At the MACE-MPA-0 (machine-learned potential) level, Ti₃Co₃Ge₂Si (No. 189) shows a G_VRH of 71.06 GPa, a modulus of elasticity (Hill average) of 188.6 GPa, a C11 of 256.6 GPa, a C12 of 119.0 GPa, a C13 of 162.7 GPa and a C33 of 236.4 GPa.

At the DFT (LDA) level, a two-dimensional structure of carbon (C) (No. 69) (3 ML) shows a work function of 4.7 eV. Experiment gives C (graphene, P63/mmc) a work function of 4.39 eV (monolayer, threshold X-PEEM).

According to DFT-PBE, the (10-10) surface plane of YNiAl intermetallic (No. 189) (6.0-Å-thick slab) has a nearest-neighbor distance averaged over all atoms of 2.609 Å, a film thickness (nucleus to nucleus) of 4.706 Å and a shortest interatomic distance of 2.498 Å.

At the MACE-MPA-0 (machine-learned potential) level, the neutral Zr vacancy in ordered Hf₀.₅Zr₀.₅C (No. 123) (pure-element reservoirs, 32-atom supercell) shows an energy of formation of 8.0 eV.

According to r²SCAN+rVV10, the (0 1 0) surface plane of TaW₂CN₂ (No. 38) (4.4-Å-thick slab) (remark: doubtful: it includes the strain energy of another functional's geometry) has a surface energy σ of 3.3 J m⁻².

At the DFT-PBEsol level, Fe substituting for Cu in La₂CuAl₇ intermetallic (No. 99) (substitution level 1/4) shows an energy of substitution of 0.6 eV.

At the DFT-PBEsol level, the (11-20) surface plane of ordered Ta₀.₅Nb₀.₅C (No. 187) (4.5-Å-thick slab) shows a surface energy σ of 2.8 J m⁻².

According to HSE06@PBE, a two-dimensional structure of gallium(II) sulfide (GaS) (No. 166) (2 ML) has an electron affinity (EA) of 3.6 eV.

At the DFT-r2SCAN level, C substituting for N (site 1 of 6) in hafnium titanium niobium nitride Hf₂TiNb₃N₆ (No. 156) (substitution level 1/24) shows a lattice parameter along the a axis of 3.025 Å, a lattice parameter c of 16.36 Å, a mean dopant-site bond length (CN = 6) of 2.219 Å and a per-atom volume change ΔV/V0 of 0.246 %.

At the DFT-PBEsol level, the (0 1 0) surface plane of ZrNb₃ intermetallic (No. 65) (4.8-Å-thick slab) shows a nearest-neighbor distance averaged over all atoms of 2.738 Å, a film thickness (nucleus to nucleus) of 2.414 Å and a shortest interatomic distance of 2.648 Å.

At the DFT-r2SCAN level, Co substituting for Ga in α-gallium trifluoride (substitution level 1/8) shows a cell spin magnetic moment of 4 μ_B and a largest local spin magnetic moment μ_spin of 3.123 μ_B.

At the rev-vdW-DF2 level, the (1 1 0) surface plane of zinc-blende ZnS (No. 216) (9.5-Å-thick slab) (remark: doubtful: it includes the strain energy of another functional's geometry) shows a surface energy σ of 0.6 J m⁻².

At the DFT-r2SCAN level, neutral Pt on the Sc site in CaScPt₄ intermetallic (No. 216) (cell size N_atoms = 24) shows an electronic density of states near the Fermi level (within about 0.4 eV) of 0.622 states/eV per atom.

According to LAK, barium selenate (BaSeO₄) (No. 62) has a calculated minimum vertical band gap of 4.625 eV.

According to DFT-PBE, Ge₂Si₃C₃Sn₂ (No. 156) has an electronic density of states near the Fermi level (within about 0.4 eV) of 0.073 states/eV per atom.

According to DFT-r2SCAN, the neutral Mo vacancy in tantalum molybdenum carbide TaMoC₂ (No. 187) (cell size N_atoms = 36) has an average outward displacement of the defect's nearest neighbors of 0.176 Å and a displacement d_max of the most displaced host atom of 0.200 Å.

At the DFT-PBEsol level, the (1 1 0) surface plane of Co₂Pd intermetallic (No. 139) (7.4-Å-thick slab) shows a magnetic moment of 1.3 μ_B/atom.

According to DFT-r2SCAN, Sn substituting for Lu (site 1 of 2) in lutetium gallium oxide LuGaO₃ (No. 185) (substitution level 1/6) has a lattice parameter along the a axis of 5.910 Å, a lattice parameter c of 11.75 Å, a mean dopant-site bond length (CN = 7) of 2.254 Å and a per-atom volume change ΔV/V0 of 0.326 %.

According to PBE+D3(BJ), a two-dimensional structure of ordered SnS₁.₅Se₀.₅ (No. 8) (2 ML) has a cleaving energy of 0.3 J m⁻².

According to DFT-PBEsol, the (0 0 1) surface plane of AgAsO₂ (No. 5) (12.6-Å-thick slab) has an ionisation energy of 5.2 eV.

At the r²SCAN+D3(BJ) level, a two-dimensional structure of antimony sulfide (Sb₂S₃) (No. 166) (3 ML) shows a calculated band gap Eg of 0.7 eV. In the lab, bulk Sb2S3 (orthorhombic) shows a band gap of 1.7 eV (0 K, approximate).

According to HSE06@PBE, the (10-10) surface plane of gallium aluminum nitride GaAl₅N₆ (No. 157) (14.1-Å-thick slab) has a calculated band gap Eg of 4.2 eV.

According to PBE+D3, a two-dimensional structure of BiSbS₃ (No. 12) (2 ML) has a calculated minimum vertical band gap of 0.797 eV.

At the DFT-r2SCAN level, the (1 1 0) surface plane of zinc-blende Si₀.₅Ge₀.₅ (9.8 Å slab, dangling bonds saturated with H) (remark: doubtful: it includes the strain energy of another functional's geometry) shows a surface energy referenced to the bulk and molecular H₂ of 0.234 J m⁻².

At the DFT-PBEsol level, neutral Pt on the Rh site in RhPt intermetallic (No. 166) (cell size N_atoms = 32) shows an average outward displacement of the defect's nearest neighbors of 0.018 Å and a displacement d_max of the most displaced host atom of 0.021 Å.

According to SevenNet-0 (machine-learned potential), the (1 0 0) surface plane of ordered Ge₀.₈Si₀.₂ (No. 12) (11.5 Å slab, dangling bonds saturated with H) has a surface energy referenced to the bulk and molecular H₂ of 0.251 J m⁻².

According to DFT (LDA), a two-dimensional structure of GeGaSbTe₄ (No. 160) (1L nanosheet) (remark: doubtful: it includes the strain energy of another functional's geometry) has a formation enthalpy of -0.1 eV per atom.

According to DFT-PBEsol, a sheet of AlP has an ionisation energy of 5.4 eV.

At the DFT-PBEsol level, the neutral Ga vacancy in Ca₂GaSn intermetallic (No. 38) (cell size N_atoms = 28) shows a displacement d_max of the most displaced host atom of 0.108 Å.

At the PET-OMAD-S (machine-learned potential) level, the (1 0 0) surface plane of Sn₃Se₂Te (No. 71) (6.5-Å-thick slab) shows a surface energy σ of 0.5 J m⁻².

According to DFT-PBEsol, ordered Sn₀.₅Si₀.₂₅Ge₀.₂₅O₂ (No. 44) has a bulk modulus B of 209 GPa.

According to revPBE, the strontium hafnium ruthenium silicide SrHfRu₂Si₂ (No. 99) has an electronic density of states near the Fermi level (within about 0.4 eV) of 0.654 states/eV per atom.